DFT results

We ran WC on HgSbAs [R3m] and found that its N(E) within ~0.4 eV of E_F is 0.311 states/eV per atom.
We ran DFT-r2SCAN on B3 BeSe (+3% (001) biaxial strain) and found that its wavenumber of the lowest-lying optical phonon at the Brillouin zone centre (negative if imaginary) is 465.3 1/cm, its average κ_L at 300 K is 81.19 W m⁻¹ K⁻¹, its κ_L (⊥ c, 300 K) is 82.10 W m⁻¹ K⁻¹, its κ_L,c(300 K) is 79.38 W m⁻¹ K⁻¹ and its average κ_L at 300 K (isotopically pure) is 162.7 W m⁻¹ K⁻¹.
When Sc6Ag4AlIn [I4/mmm] is calculated with PET-OMat-S (machine-learned potential) (remark: without LO-TO splitting), the maximum zone-center phonon frequency (no LO-TO splitting) is 267 1/cm.
When Pt2RhAl [P4/mmm] is calculated with DFT-HSE06 (remark: without LO-TO splitting), the maximum zone-center phonon frequency (no LO-TO splitting) is 247 1/cm.
When ordered CdS0.25Se0.75 [R3m] is calculated with DFT-PBEsol (remark: without LO-TO splitting), the maximum zone-center phonon frequency (no LO-TO splitting) is 272 1/cm.
When CsNaPdH2 [I4mm] (+1.5% (001) biaxial strain) is calculated with r²SCAN+D3(BJ)-ATM, the strain energy E_s is 1.193 meV atom⁻¹ and the mean in-plane stress (negative in compression) is 0.569 GPa.
In experiments on unstrained PtGe2 (Pnnm), the volume is 17.39 Å³/atom (diffraction). We ran DFT-r2SCAN on PtGe2 [Pnnm] (+2% biaxial strain in the (001) plane) and found that its cell volume per atom is 18.0 Å3/atom.
When Pt3SeS3Te2 [P3m1] (-2.4% biaxial strain in the (0001) plane) is calculated with optB88-vdW, the N(E) within ~0.2 eV of E_F is 0.287 states/eV per atom.